DFT results

According to r2SCAN+D3(BJ), a nanosheet of Hf3S4Te2 (C2/m) (2-layer slab) has an energy of cleavage of 0.29 J m-2.
According to r2SCAN+SOC, CsBr3 (Pnma) (remark: doubtful: it includes the strain energy of another functional's geometry) has a formation energy per atom of -1.24 eV/atom. Experiment gives it a formation enthalpy of -432.6 kJ/mol, or -1.121 eV/atom (298.15 K, National Bureau of Standards evaluation of measurements).
According to PBEsol, InSiCN (P3m1) has a bulk modulus B_0 of 172 GPa.
At the HISS level, a nanosheet of NiV2F12 (P-1) (layer number N = 1) (remark: doubtful) shows a hole eff. mass (directional harmonic avg.) of 6.479 m_e.
At the LDA level, the neutral As_P defect (site 2 of 6) in ordered In0.5Ga0.5P0.75As0.25 (Pm) (32-atom supercell) shows a theoretical widest DOS gap near the Fermi level E_F of 0.204 eV and a theoretical ε(lowest unoccupied) − ε(highest occupied) of 0.204 eV.
According to LDA, V2CGe (R3m) (remark: doubtful: it includes the strain energy of another functional's geometry) has a formation energy per atom of -0.53 eV/atom.
According to PBEsol, W6Ni7 (R-3m) has a formation energy per atom of -0.05 eV/atom.
According to BEEF-vdW, the (110) surface of ErPd2In (Fm-3m) (4.7 Å film) has an average DOS within approximately ±0.2 eV of the Fermi level of 2.256 states/eV per atom, a spin polarization near the Fermi level of -82.43 % and a maximum site-projected spin moment of 2.399 Bohr magnetons.
According to PBEsol, Ba2SrGe6 (Immm) has a lowest Γ-point phonon frequency excluding acoustic modes (imaginary reported as negative) of 40.29 cm-1.
According to HSE06, the neutral V_Bi defect in a sheet of BiSeBr (36-atom supercell) has a theoretical widest DOS gap near the Fermi level E_F of 1.323 eV, a theoretical ε(lowest unoccupied) − ε(highest occupied) of 0.874 eV, a total spin magnetic moment of the cell of 3 Bohr magnetons and a maximum site-projected spin moment of 0.525 Bohr magnetons.
According to HSE06, the (11-20) surface of Ti3VC2P2 (P3m1) (6.2 Å film) has an average DOS within approximately ±0.2 eV of the Fermi level of 0.299 states/eV per atom.
At the PBEsol level, ordered Sn0.125Ge0.75Si0.125 (R3m) shows an average DOS within approximately ±0.4 eV of the Fermi level of 0.059 states/eV per atom.
At the r²SCAN level, Ta6Mo3W2Co (Immm) shows a density of 15.28 g/cm³, a mean nearest-neighbour (NN) spacing of 2.751 Å, a lattice parameter a of 4.525 Å, a lattice constant b of 6.379 Å, a c lattice constant of 13.55 Å and an average distance d_avg from Mo to the 8 nearest atoms of 2.766 Å.
At the r²SCAN level, InSn5 (Cmmm) shows a theoretical bandgap energy of 0.00 eV.
At the vdW-DF3-opt1 level, the (010) surface of Sc6Au5Ga (Cmmm) (7.1 Å film) shows a work function of 3.91 eV.
According to PBEsol, YNb2O6 (C2/m) has a lowest Γ-point phonon frequency excluding acoustic modes (imaginary reported as negative) of 77.69 cm-1.